Simulation summary

compound	space group	case	theory	remark	magnetic moment per atom [μ_B/atom]	experiment
Al₂CrGe	I4/mmm	at 10 GPa	r2SCAN	-	0.0	-
Cs₂F₅Fe	P4/mmm	on the lattice of Rb2FeF5	B1WC	-	0.0	-
Mn₃Si₂Te₆	P3̄1c	at 1.5 GPa	r2SCAN	not the ground state	1.3	-
CrO₁₀Si₄Zn	P4/ncc	-	HISS	-	0.2	-
CoLa₂O₁₂PbSrTe₂	R3	on the lattice of BaSrLa2CoTe2O12	r2SCAN	-	0.2	-
CrRh₄	I4/m	-1% biaxial strain in the (001) plane	PBEsol	-	0.3	-
AlO₃V	C2/m	spins up-up-down	PBEsol	-	0.1	-
CuFeGa₂	P4/mmm	+2.4% uniaxial strain along [001], other dimensions held	PBEsol	-	0.4	-
CoCuTi₄	P4/mmm	on the lattice of Ti4CoAg	PBEsol	-	0.1	-
S₃V	P1̄	+1.5% shear strain between [100] and [010]	rVV10	-	0.0	-
UCu2Si2	I4/mmm	-	optB88-vdW+SOC	-	0.0	saturation moment per atom 0.31 μB (single crystal, 4.2 K, magnetisation)
AlFeGa	P4₂/mmc	-	r2SCAN+SOC	not the ground state	0.5	-
Co5Pd3	R3m	at 2.5 GPa	r2SCAN	-	1.3	-
Co₂In₃Ni	P4/mmm	-	PBEsol+SOC	-	0.2	-
FePt3Ni12	P4/mmm	on the lattice of FeCo3Ni12	PBEsol	-	0.6	-
TiMoNiCo5	Pmm2	-	PBEsol	-	0.4	-
L12 Ni₃Pt	-	+3.6% shear strain between [110] and [001]	LDA	-	0.5	unstrained Ni3Pt (Cu3Au type, Pm-3m): saturation moment per atom 0.415 μB (0 K, ordered state)
CoFe₄Pt₃	C2/m	-	HISS	-	2.0	-
CoCu₂Pt₂	P3̄m1	-	AM05	-	0.4	-
CuFeO₃SSr₂	P4/nmm	-	PBEsol	doubtful: a reported test of magnetic order or of stability may not show what is said of it	0.5	-
CaVI4	P2/m	-	HSE06+D3(BJ)	-	0.5	-
Fe₃Ta₂V	R3̄m	spins 120° order	PBEsol	doubtful	0.0	-
Eu₂H₃I	P3̄m1	-	PBEsol+SOC	-	2.3	-
Gd₃MgO	R3̄m	-	PBEsol+U	-	0.0	-
PuTl₃	Pm3̄m	+4.5% biaxial strain in the (111) plane	LDA (VWN)	-	0.0	-
Fe₂OsP₄Ru	Pm	-	PBEsol	-	0.0	-
Ga₂Mn₂Si	P3̄m1	-3% biaxial strain in the (0001) plane	LDA	-	0.5	-
Ti2Ru	P-3m1	-	r2SCAN+rVV10	-	0.4	-
Mn₃Ni₂Pt₂Ru₃	P4mm	on the lattice of Mn3Fe3Pt2Ni2	PBEsol	-	1.0	-
Fe₄Mn₅Ru	P4/mmm	-	LDA	-	1.5	-
Co₇Cr	P4/mmm	+3% biaxial strain in the (001) plane	vdW-DF-cx	doubtful	0.9	-
MnS₂Se₄Ta₂	P3m1	-	rev-vdW-DF2	-	0.3	-